According to r²SCAN, NbZr$_2$Mo$_3$N$_6$ in #156 (remark: doubtful) has a maximum local spin moment of 0.575 μB.

At the PBE+D3 level, BaCuSnO4 in I4mm (remark: doubtful: it includes the strain energy of another functional's geometry) shows a ΔE$_f$ of -1.43 eV/atom.

At the MACE-MPA-0 (machine-learned potential) level, HgIn$_2$As$_2$Br$_2$ in #5 (remark: doubtful: it relaxed to a cell whose proportions differ from the given one's by over 8%) shows a bulk modulus K of 12 GPa.

At the GW (G₀W₀@PBE) level, LiCl in P63mc shows a computed band gap of 8.83 eV. In experiments on LiCl (phase not stated), the band gap is 9.4 eV (minimum gap).

At the PBEsol level, Ce$_2$CdHgO$_6$ in #155 ((11$\bar{2}$0) biaxial strain, ε = +1.2%) shows a computed E$_g$^dir of 2.009 eV.

At the rev-vdW-DF2 level, Ge$_2$VSbTe$_5$ in #156 ([11$\bar{2}$0] axis strained uniaxially by -0.5%) shows a net magnetization of 0.23 μ_B/atom.

According to revPBE, WCr$_3$O$_8$ in #6 (remark: doubtful: it includes the strain energy of another functional's geometry) has a ΔE$_f$ of -1.85 eV/atom.

At the PBE level, Li$_6$O$_2$ClBr in #123 shows an average volume per atom of 12.2 Å³/atom.

According to SevenNet-0 (machine-learned potential), cubic cesium cadmium bromide has a ΔE$_f$ of -1.36 eV/atom. Experimentally, CsCdBr3 (P63/mmc) has a formation enthalpy of -743 kJ/mol (powder, 298.1 K, solution calorimetry).

At the PBE level, In$_2$NP in #160 shows an average volume per atom of 21.3 Å³/atom.

According to PBE+D3(BJ), Sb2STe2 in R3m (+0.75% biaxial strain in the (0001) plane) has an energy difference ΔE with respect to the unstrained lattice of 0.796 meV atom⁻¹ and an avg. in-plane stress (+ = tension) of 0.594 GPa.

According to PBE, hollandite KIr$_4$O$_8$ in #87 ([001] axis strained uniaxially by +2%) has an energy difference ΔE with respect to the unstrained lattice of 5.220 meV atom⁻¹ and a uniaxial tensile stress (negative in compression) of 6.897 GPa.

According to PET-OMat-S (machine-learned potential), MnP-type FeP in Pnma (+3% biaxial strain in the (001) plane) has an average volume per atom of 11.8 Å³/atom. When unstrained FeP (Pnma) is measured, the volume is 11.80 Å³/atom (diffraction).

According to PET-OMAD-S (machine-learned potential), gallium phosphide in #187 has a Hill shear modulus of 21.62 GPa, a polycrystalline Young's modulus (Hill) of 59.65 GPa, a total energy per atom referenced to the zinc-blende (B3) structure of 477.4 meV atom⁻¹, a ν$_{VRH}$ of 0.379, a longitudinal sound velocity v$_l$ (polycrystalline) of 4.768 km/s and a transverse acoustic velocity v$_T$ in polycrystalline form of 2.103 km/s. Measurements on GaP (F-43m) find a Young's modulus of 140 GPa, a Poisson's ratio of 0.31 (single crystal), a longitudinal speed of sound of 6.33 km/s and a transverse speed of sound of 3.75 km/s. Measurements on GaP (zincblende, F-43m) find a shear modulus of 58 GPa (isotropic polycrystal average).

At the LAK level, cubic aluminum arsenide (remark: without LO-TO splitting) shows a maximum zone-center phonon frequency (no LO-TO splitting) of 363 cm⁻¹. When it is measured, the highest zone-centre phonon is 363 cm⁻¹ (zinc blende, Raman).

At the MACE-MPA-0 (machine-learned potential) level, TlBiTeSe in C2/m shows a bulk modulus K of 29 GPa.